Computed values

crystal  symmetry  observed  theory  result
ilmenite NaBiO3  R-3  optical gap = 2.6 eV (at an unstated temperature)  HSE06  calculated Eg^dir 2.74 eV; calculated energy gap including spin-orbit interaction 2.67 eV
Al2As4CdGe  I-42m  -  HSE06  calculated Eg^dir 1.77 eV
Br3I4Ta3Te  P3m1  -  HSE06  calculated Eg^dir 1.44 eV
rubidium orthovanadate  P21  -  HSE06  calculated Eg^dir 5.65 eV
lutetium oxyselenide  P63/mmc  -  HSE06  calculated Eg^dir 2.98 eV
LN  Ima2  LiNbO3 (R3c): smallest direct gap = 4.0 eV (single crystal, 298 K, direct transition)  HSE06  calculated Eg^dir 3.48 eV
Au2C4Cs2N4Pt  P-1  -  r2SCANh  calculated Eg^dir 2.89 eV; calculated energy gap including spin-orbit interaction 2.67 eV; mass density 5.35 g/cc; energy above the convex hull of competing phases 167 meV per atom
CaLa2VO6  P21/c  -  r2SCAN+U  calculated Eg^dir 1.21 eV
O11Th4Y2  Cm  -  r2SCAN  calculated Eg^dir 3.68 eV
Al2Mg2Se5  Cc  -  HSE06  calculated Eg^dir 3.26 eV
BaAgAs  P-6m2  -  HSE06  calculated Eg^dir 0.95 eV
F6HgPt  R-3m  F6HgPt (LiSbF6 type, R-3): density = 7.55 g/cm³ (powder)  HSE06  calculated Eg^dir 3.88 eV; mass density 6.19 g/cc; energy above the convex hull of competing phases 76 meV per atom